At the GGA-PBE level, Sc substituting for Zr in HfZrO4 (P-4m2) (1 in 4) shows a cell parameter a of 3.619 Å, a c-axis length of 5.224 Å, a mean distance between the dopant and its 4 nearest neighbours of 2.089 Å and a change in average atomic volume of -0.170 %.

According to HSE06 hybrid DFT, the (11-20) surface of CdZnO2 (R3m) (3.4 Å film) has an ionisation energy of 6.36 eV.

At the r2SCAN meta-GGA level, ordered Mg0.125Cd0.125Zn0.75O (Pm, #6) shows a hole effective mass (harmonic mean over directions) of 0.722 m₀ and a formation energy referenced to the Pm phases of MgZn3O4 and CdZn3O4 of 5.312 meV/atom.

According to DFT-LDA, W substituting for Mo (site 3 of 3) in Ti3Mo3Al2C4 (P3m1) (1 in 12) has a near-Fermi-level density of states (DOS, window half-width ≈ 0.4 eV) of 0.423 states/eV per atom.

According to GGA-PBE, Ta2Si(1 0 1) (I4/mcm, #140) (5.8 Å thin film) (remark: doubtful: it includes the strain energy of another functional's geometry) has an E_surf of 2.72 J/m2.

According to r2SCAN meta-GGA, a neutral vacant Pt site (Va(Pt)) in AuPt (R-3m, #166) (simulation box of 32 atoms) has a near-Fermi-level density of states (DOS, window half-width ≈ 0.4 eV) of 0.616 states/eV per atom.

According to PBE+D3(BJ), MnZnPCl (R3m) (remark: not the ground state; doubtful: the k-mesh, or the interpolation on it, may be too coarse) has a net magnetic moment μ of 1.24 μ_B/atom.

At the RPBE level, TiGeO4(1 0 0) (Cmmm, #65) (9.6 Å thin film) shows a computed lowest direct bandgap of 1.103 eV.

At the rVV10 level, a 2D slab of GaS (R-3m, #166) (1 layer thick) shows a computed energy gap of 2.05 eV. Experimentally, GaS (3-layer polytype, R-3m) has a band gap of 2.55 eV (film, room-temperature photoluminescence).

According to r2SCAN meta-GGA, the (11-20) surface of NaLaOSe (R3m) (8.0 Å film) has an electron affinity of 1.97 eV.

According to GLLB-SC, Si(1 1 1) (H-terminated 9.5 Å slab) has a computed energy gap of 1.87 eV. In experiments on bulk Si (diamond cubic, Fd-3m), the band gap is 1.12 eV (300 K, absorptance spectroscopy with Tauc analysis).

According to DFT-LDA, Ag has a volume of 16.1 Å³/atom. Experiment gives it a volume of 17.05 Å³/atom (293 K, diffraction).